Calculated properties

Experiment gives SrBi2O6 (P-31m) at ambient pressure a volume of 15.77 Å³/atom (diffraction). Within MACE-MPA-0 (machine-learned potential), SrBi2O6 (P-31m) (at 12 GPa) is found to have a mean atomic volume of 15 A^3/atom.
VGe2 (I4/mmm) was studied in r2SCAN meta-GGA, where its ρ equals 7.502 g/cm^3, its average nearest-neighbour interatomic distance equals 2.638 Å, its length of lattice vector a equals 3.259 Å, its c lattice constant equals 8.177 Å and its average distance from the V site to its 10 nearest neighbors equals 2.677 Å.
Within HSE06 hybrid DFT, xenotime-type GdAsO4 is found to have a mean atomic volume of 14 A^3/atom.
Within r2SCAN meta-GGA, SrSc2Se4 (Fd-3m) is found to have a lowest q = 0 optical phonon frequency ν_opt (minus sign if imaginary) of 61.71 cm^-1, a relative permittivity εr (electronic contribution, averaged over directions) of 5.928, a directionally averaged long-wavelength refractive index of 2.435 and a linear birefringence (e-ray index minus o-ray index) of 0.000.
MgCdZnO3 (P-3m1) (-3% uniaxial strain along [0001]) was studied in DFT (PBEsol) (remark: doubtful), where its ε(0) equals 18.
Ag2AuIn (F-43m) was studied in HSEsol, where its density of states N(E) averaged over approximately EF ± 0.2 eV equals 0.230 states/eV per atom.
Within r2SCAN+D3(BJ), AgAuSrSnCl6 (R3) is found to have a conduction-band effective mass of 0.82 m_e.
Na4H2ClBr (P2/m) (at 6 GPa) was studied in MN15, where its calculated Eg equals 6.7 eV.